- Sc7NiBr12 (R-3, #148), neutral V_Sc center (next to 6 Br), 40-atom simulation cell, with respect to the elemental phases: r2SCAN+rVV10 (remark: doubtful: it includes the strain energy of another functional's geometry) defect formation energy 1.33 eV
- MgSc2Sn2(100) (P4/mbm, #127), film 7.4 angstroms in thickness: v2-sregTM density of states within about 0.2 eV of the Fermi level 0.665 states/eV per atom
- In4AlPAs4(100) (I-4m2, #119), film 8.4 angstroms in thickness: hybrid DFT (HSE06) theoretical smallest direct gap 1.686 eV
- Pb4CdS5(010) (Immm, #71), film 11.7 angstroms in thickness: HSE12s theoretical smallest direct gap 1.787 eV
- wurtzite MgSe (P63mc, #186), Sn_Se center, substitution level 1/24: mBEEF (remark: doubtful) theoretical widest gap near the Fermi level 1.192 eV [experiment: undoped MgSe (zinc blende, F-43m): band gap = 4.05 eV (300 K)]
- Cd2HgTe3(010) (Imm2, #44), film 13.8 angstroms in thickness: HSE12 ionization potential 5.66 eV
- SrCaZn2Si2 (P-3m1): PET-OMat-S (machine-learned potential) bulk modulus 51 GPa
- La3TiBi5 (P63/mcm), Ca substituting for La, 1 in 12: HSE12 density of states within about 0.4 eV of the Fermi level 0.252 states/eV per atom
- InGaSe2 (Pmma, #51), ultrathin sheet, 1 monolayer: r2SCAN+D3(BJ) electron affinity 3.94 eV
- Sc4NiPt3Cu4Sn4 (P-43m, #215): DFT (r2SCAN) reflectance at 589 nm 58.16 %, extinction coefficient at 589 nm 3.492, refractive index at 193 nm 1.512, extinction coefficient at 193 nm 2.389
- Fe7Co (Pmmm, #47), neutral V_Co center, supercell size: 32 atoms: r2SCAN+rVV10 density of states within about 0.4 eV of the Fermi level 0.636 states/eV per atom, spin polarisation near the Fermi level -56.61 %, net spin moment of the cell 80.2 μB, largest spin moment on one atom 2.958 μB
- CsSn2Br5 (I4/mcm, #140): hybrid DFT (HSE06) theoretical band gap 3.21 eV [experiment: band gap = 3.3 eV (powder, diffuse reflectance)]
- Cd5S3SeTe(010) (Imm2, #44), film 6.4 angstroms in thickness: BEEF-vdW ionization potential 5.45 eV
- Cu2CoSnSe4 (I-42m), Hg substituting for Cu, 1 in 8: DFT (r2SCAN) substitution energy 0.73 eV
- Ti5Pt (Cmmm, #65): MS-B86bl density of states within about 0.4 eV of the Fermi level 1.270 states/eV per atom
- CrFeSb4(110) (P2/m, #10), film 8.3 angstroms in thickness: PBEsol+DMFT largest lasting moment of a d shell in the paramagnet 3.991 μB, largest instantaneous moment of a d shell 4.122 μB
- ZrTe3 (P21/m), I substituting for Te (site 1 of 3), 1 in 24: PET-MAD-S 1.6 (machine-learned potential) (remark: doubtful: it includes the strain energy of another functional's geometry) substitution energy -0.14 eV
- NiF3, (11-20) film, about 10 Å thick, with Cl for the outermost F: HSE03 net moment 0.38 μB per atom
- Rh2Pt(100) (Pnma, #62), film 10.8 angstroms in thickness: DFT (r2SCAN) density of states within about 0.2 eV of the Fermi level 1.648 states/eV per atom
- TiWP2(10-10) (P-3m1, #164), film 11.0 angstroms in thickness: HSEsol theoretical band gap 0.00 eV
- PtPdF5 (C2/c, #15): DFT (r2SCAN) lattice constant a 7.779 Å, lattice constant b 11.64 Å, lattice constant c 5.446 Å
- Ti4GaN2 (Cmcm, #63): hybrid DFT (HSE06) density of states within about 0.4 eV of the Fermi level 0.331 states/eV per atom
- Cd7HgSe7Te (P3m1, #156), neutral H_i center, supercell size: 48 atoms: DFT (r2SCAN) largest shift of a host atom 0.252 Å
- Cu8As (I4/mmm), (100) surface, 7.7 Å film: DFT (r2SCAN) work function 4.38 eV